Simulation summary

Compound & Symmetry & Theory & Remark & Result & experiment \\
\hline
rhombohedral In5N2As3 & R3m & PET-OMAD-S (machine-learned potential) & - & C44 20.69 GPa; ν (Hill average) 0.340; empirically predicted hardness HV 3.776 GPa; polycrystalline longitudinal elastic wave velocity vl 4.131 km s⁻¹; polycrystalline transverse sound velocity 2.034 km s⁻¹; θD from the mean sound velocity 240.1 K & - \\
rhombohedral ordered In0.5Al1.5O3 & R3 & DFT (r2SCAN) & - & C44 110.5 GPa; ν (Hill average) 0.268; polycrystalline longitudinal elastic wave velocity vl 8.715 km s⁻¹; polycrystalline transverse sound velocity 4.909 km s⁻¹; θD from the mean sound velocity 769.8 K & - \\
trigonal In3Ga3PAs5 & P3m1 & PET-OMat-S (machine-learned potential) & - & C44 26.25 GPa; ν (Hill average) 0.260; empirically predicted hardness HV 4.591 GPa & - \\
tetragonal TaAsO5 & P4/nmm & SevenNet-0 (machine-learned potential) & - & C44 46.83 GPa; highest Γ-point phonon frequency of the simulation cell 962.8 cm^-1 & - \\
trigonal PbSn2SSe2 & P-3m1 & DFT-PBEsol & doubtful & C44 51.83 GPa; ν (Hill average) 0.263; polycrystalline longitudinal elastic wave velocity vl 3.847 km s⁻¹; polycrystalline transverse sound velocity 2.183 km s⁻¹; θD from the mean sound velocity 244.3 K & - \\
Al2NP & P3m1 & SevenNet-0 (machine-learned potential) & - & C44 40.37 GPa; ν (Hill average) 0.329; empirically predicted hardness HV 5.257 GPa; polycrystalline longitudinal elastic wave velocity vl 7.037 km s⁻¹; polycrystalline transverse sound velocity 3.554 km s⁻¹; θD from the mean sound velocity 482.1 K & - \\
rhombohedral Cd4HgSSe4 & R3m & PET-OMat-S (machine-learned potential) & - & C44 13.23 GPa; ν (Hill average) 0.348; polycrystalline longitudinal elastic wave velocity vl 3.403 km s⁻¹; polycrystalline transverse sound velocity 1.644 km s⁻¹; θD from the mean sound velocity 178.4 K & - \\
rhombohedral thallium metavanadate & R-3 & PET-OMat-S (machine-learned potential) & - & C44 3.12 GPa; highest Γ-point phonon frequency of the simulation cell 923.5 cm^-1 & - \\
Ti3W2Si3 & P63/mcm & PET-MAD-S 1.6 (machine-learned potential) & - & C44 79.48 GPa; highest Γ-point phonon frequency of the simulation cell 453.6 cm^-1; ν (Hill average) 0.262; polycrystalline longitudinal elastic wave velocity vl 6.257 km s⁻¹; polycrystalline transverse sound velocity 3.553 km s⁻¹; θD from the mean sound velocity 475.8 K & - \\
CuAu-ordered GaP0.5As0.5 & P-4m2 & DFT-PBE & - & C44 57.24 GPa; ν (Hill average) 0.227; polycrystalline longitudinal elastic wave velocity vl 5.317 km s⁻¹; polycrystalline transverse sound velocity 3.160 km s⁻¹; θD from the mean sound velocity 370.4 K & - \\
rhombohedral In4GaPAs4 & R3m & DFT-PBEsol & - & C44 25.53 GPa & - \\
tetragonal VCoCu & I4mm & MACE-MPA-0 (machine-learned potential) & - & C44 95.60 GPa; ν (Hill average) 0.398 & - \\
chalcopyrite silver gallium telluride & - & DFT-PBEsol & - & C44 24.63 GPa; ν (Hill average) 0.335; polycrystalline longitudinal elastic wave velocity vl 3.492 km s⁻¹; polycrystalline transverse sound velocity 1.741 km s⁻¹; θD from the mean sound velocity 187.5 K & longitudinal speed of sound 2.99 km/s, Debye temperature 212 K (chalcopyrite) \\
tetragonal TaW2Mo2 & I4/mmm & EAM (force field) & - & C44 123.5 GPa & - \\
tetragonal molybdic oxide & P4/nmm & DFT-PBE & doubtful & C44 31.37 GPa; ν (Hill average) 0.192; polycrystalline longitudinal elastic wave velocity vl 5.947 km s⁻¹; polycrystalline transverse sound velocity 3.671 km s⁻¹; θD from the mean sound velocity 490.1 K & MoO3 (Pnma): Debye temperature 340 K (calorimetric, specific heat) \\
rhombohedral InAlSe3 & R32 & DFT (LDA) & - & C44 22.72 GPa; highest Γ-point phonon frequency of the simulation cell 296.1 cm^-1; ν (Hill average) 0.334; polycrystalline longitudinal elastic wave velocity vl 4.474 km s⁻¹; polycrystalline transverse sound velocity 2.232 km s⁻¹; θD from the mean sound velocity 264.2 K & - \\
tetragonal ordered Hf0.5Ti0.5N & P4/nmm & PET-OMAD-S (machine-learned potential) & - & C44 106.6 GPa; ν (Hill average) 0.249; polycrystalline longitudinal elastic wave velocity vl 6.655 km s⁻¹; polycrystalline transverse sound velocity 3.845 km s⁻¹; θD from the mean sound velocity 580.6 K & - \\
rhombohedral LaSc2BiO6 & R3 & SevenNet-l3i5 (machine-learned potential) & - & C44 57.66 GPa & - \\
rhombohedral MgZnSnGeO6 & R3 & rigid-ion Morse (force field) & - & C44 49.73 GPa; highest Γ-point phonon frequency of the simulation cell 807.9 cm^-1; excess enthalpy over a mechanical mixture of R3 MgZnSn2O6 and R3 MgZnGe2O6 7.770 meV per atom; ν (Hill average) 0.302; polycrystalline longitudinal elastic wave velocity vl 6.617 km s⁻¹; polycrystalline transverse sound velocity 3.526 km s⁻¹ & - \\
rhombohedral BiSbSeTe2 & R3m & PET-MAD-S 1.6+D3(BJ) (machine-learned potential) & - & C44 20.79 GPa; ν (Hill average) 0.253 & - \\
BaPd2PAs & P4/mmm & DFT-PBEsol & - & C44 27.04 GPa & - \\
trigonal Cu2InGaO4 & P-3m1 & DFT-PBE & - & C44 23.70 GPa & - \\
tetragonal ordered Ta0.8Nb0.2C & I4/mmm & SevenNet-l3i5 (machine-learned potential) & - & C44 115.0 GPa & - \\
tetragonal CoAgAl2 & P4/mmm & MACE-MPA-0 (machine-learned potential) & - & C44 62.72 GPa & - \\
ScInO3 & R32 & DFT-PBEsol & - & C44 69.80 GPa; ν (Hill average) 0.326; polycrystalline longitudinal elastic wave velocity vl 6.904 km s⁻¹; polycrystalline transverse sound velocity 3.511 km s⁻¹; θD from the mean sound velocity 509.4 K & - \\
rhombohedral ordered ZnSe0.2Te0.8 & R3m & SevenNet-0 (machine-learned potential) & - & C44 14.43 GPa; ν (Hill average) 0.336; polycrystalline longitudinal elastic wave velocity vl 3.527 km s⁻¹; polycrystalline transverse sound velocity 1.753 km s⁻¹; θD from the mean sound velocity 192.1 K & - \\
tetragonal FeCo2Ni2 & I4/mmm & PET-OMat-S (machine-learned potential) & - & C44 89.21 GPa; ν (Hill average) 0.335; polycrystalline longitudinal elastic wave velocity vl 5.490 km s⁻¹; polycrystalline transverse sound velocity 2.736 km s⁻¹; θD from the mean sound velocity 410.9 K & - \\
hexagonal Ga3Nb3N8 & P-6 & SevenNet-l3i5 (machine-learned potential) & - & C44 31.11 GPa; ν (Hill average) 0.397; polycrystalline longitudinal elastic wave velocity vl 5.991 km s⁻¹; polycrystalline transverse sound velocity 2.476 km s⁻¹; θD from the mean sound velocity 338.0 K & - \\
CoCu & P-6m2 & MACE-MPA-0 (machine-learned potential) & - & C44 46.97 GPa & - \\
rhombohedral Ba4HgCdSn2 & R-3m & r²SCAN+rVV10 & doubtful & C44 11.98 GPa; ν (Hill average) 0.291; polycrystalline longitudinal elastic wave velocity vl 2.753 km s⁻¹; polycrystalline transverse sound velocity 1.494 km s⁻¹; θD from the mean sound velocity 149.1 K & - \\
trigonal Sn3CSi12 & P3m1 & MACE-MPA-0 (machine-learned potential) & - & C44 29.78 GPa; highest Γ-point phonon frequency of the simulation cell 496.7 cm^-1; excess enthalpy over a mechanical mixture of P3m1 SnSi3 and P3m1 CSi3 7.446 meV per atom & - \\
rhombohedral ScLaBiFeO6 & R3 & CHGNet 0.3.0 (machine-learned potential) & not the ground state & C44 47.38 GPa; highest Γ-point phonon frequency of the simulation cell 625.1 cm^-1; excess enthalpy over a mechanical mixture of R3 ScBi2FeO6 and R3 ScLa2FeO6 9.571 meV per atom; ν (Hill average) 0.301; polycrystalline longitudinal elastic wave velocity vl 4.829 km s⁻¹; polycrystalline transverse sound velocity 2.574 km s⁻¹ & - \\